Computed values

Compound, Space group, System, Theory, Remark, Result, experiment
WReS₂Te₂, P-6m2, -, optB88-vdW, without LO-TO splitting, ω_max(Γ) 394 cm^-1, -
ordered Sn₀.₇₅Si₀.₂₅, P-4m2, -0.8% uniaxial strain along [110], PET-OMAD-S (machine-learned potential), -, mean atomic volume 30.6 Å³ per atom, -
As4SeO, Pc, at 4 GPa, rev-vdW-DF2, -, mean atomic volume 18.7 Å³ per atom, -
TiNiGe2, Pmn21, -1.5% uniaxial strain along [100], PBEsol, -, a-axis length 3.814 Å; unit-cell parameter b 5.832 Å; c-axis length 5.140 Å; mass per unit volume 7.315 g/cm3; avg. NN distance rNN 2.433 Å; shortest Ti–neighbor distance in the first coordination shell 2.553 Å, -
α-quartz silica, -, at 4 GPa, PBEsol, -, mean atomic volume 11.6 Å³ per atom, "SiO2 (P3221) at ambient pressure: volume 12.58 Å³/atom (298 K, diffraction)"
Ba₃IrMn₂O₉, R3m, "-4.5% biaxial strain in the (0001) plane, other dimensions held", RPBE, -, magnetization M 0.05 μB per atom, -
Ba₂AlTaO₆ (barium aluminum tantalate), P4/mmm, -, MS2, doubtful: it includes the strain energy of another functional's geometry, ΔEf -3.15 eV/atom, -
Co₂Ni₂CuPd, P3m1, -1% uniaxial strain along [0001], PBE, -, a-axis length 2.583 Å; c-axis length 24.72 Å; mass per unit volume 9.418 g/cm3; avg. NN distance rNN 2.478 Å; shortest Cu–neighbor distance in the first coordination shell 2.534 Å; maximum first-shell Cu–neighbour separation r_max 2.583 Å, -